Calculated properties

Calculations on cubic molybdenum diselenide in Pa3̄ with PBEsol yield a compression modulus of 108 GPa. In the lab, MoSe2 (2H, P63/mmc) shows a bulk modulus of 45.7 GPa (high-pressure X-ray diffraction).
With PBEsol, we obtain for rhombohedral Mg₄Pt₂PdCu in R3̄m a compression modulus of 110 GPa.
Calculations on Gd3Pt2AuIn3 in P-62m (on the lattice of La3Pt2AuIn3) with r2SCAN yield a compression modulus of 67 GPa.
Calculations on simple cubic arsenic with HSE06+D3(BJ) (remark: doubtful) yield a compression modulus of 97 GPa. In experiments on As (R-3m), the bulk modulus is 63.1 GPa (298 K).
With PET-MAD-S 1.6 (machine-learned potential), we obtain for cubic Tl₂CdZnF₆ in Fm3̄m a compression modulus of 77 GPa.
Calculations on tetragonal V₂MoSi₂ in P4/mbm with PET-OMat-S (machine-learned potential) yield a compression modulus of 195 GPa.
Calculations on orthorhombic Eu₂BiSb₂ in Immm with PET-OMat-S (machine-learned potential) yield a compression modulus of 40 GPa.
With PBEsol, we obtain for orthorhombic Ti₃NbCN₃ in Amm2 a compression modulus of 299 GPa.